CsTl2NbTe4 (100) (I-42m) (thickness t = 8.2 Å) was studied in DFT-PBEsol, where its ionization potential equals 5.28 eV.
Within r2SCAN+D3(BJ), neutral Zn on the Cd site (Zn_Cd) in CdZnGeO4 (Cmcm) (28-atom supercell, referenced to the pure elements) is found to have a ΔEf of -0.08 eV.
SrAu6Ge (11-20) (R-3m) (thickness t = 10.3 Å) was studied in HISS (remark: doubtful: it includes the strain energy of another functional's geometry), where its surface energy σ equals 0.80 J m-2.
chalcopyrite AgAlSe2 was studied in DFT-r2SCAN, where its volume equals 24.6 A^3/atom. Measurements on AgAlSe2 (I-42d) find a volume of 23.83 Å³/atom (diffraction).
Within DFT-r2SCAN, Ti3Te4 (110) (C2/m) (thickness t = 3.6 Å) is found to have a density of states N(E) averaged over approximately EF ± 0.2 eV of 1.546 states/eV per atom.
Within DFT-PBEsol, Zn2HfO4 (010) (Pbam) (thickness t = 9.6 Å) is found to have a calculated bandgap of 2.76 eV.
Cd2GeSe4 (I-42m) was studied in DFT-PBEsol, where its volume equals 27.6 A^3/atom.
Ni5As (110) (C2/m) (thickness t = 8.1 Å) was studied in r2SCAN+rVV10, where its density of states N(E) averaged over approximately EF ± 0.2 eV equals 1.429 states/eV per atom.
Ba2MgB2S6 (C2/m) was studied in DFT-r2SCAN, where its heat of formation equals -1.49 eV/atom.
Within DFT-PBEsol, a neutral Ga vacancy defect (v_Ga) in RuCoGa2 (Fm-3m) (32-atom host supercell) is found to have a density of states N(E) averaged over approximately EF ± 0.4 eV of 0.946 states/eV per atom.
Within DFT-r2SCAN, a Zn substitutional on Mg (Zn_Mg) in MgNbGa2 (P4/mmm) (on 1 of 8 sublattice sites) is found to have a density of states N(E) averaged over approximately EF ± 0.4 eV of 0.476 states/eV per atom.
An Au substitutional on Co (Au_Co) in B2 CoFe (on 1 of 16 sublattice sites) was studied in SCAN+rVV10, where its density of states N(E) averaged over approximately EF ± 0.4 eV equals 0.511 states/eV per atom, its electron spin polarization in an energy window around EF equals -50.09 %, its net magnetic moment of the simulation cell (spin only) equals 74.3 μB and its largest local magnetic moment (spin contribution) equals 2.971 μB.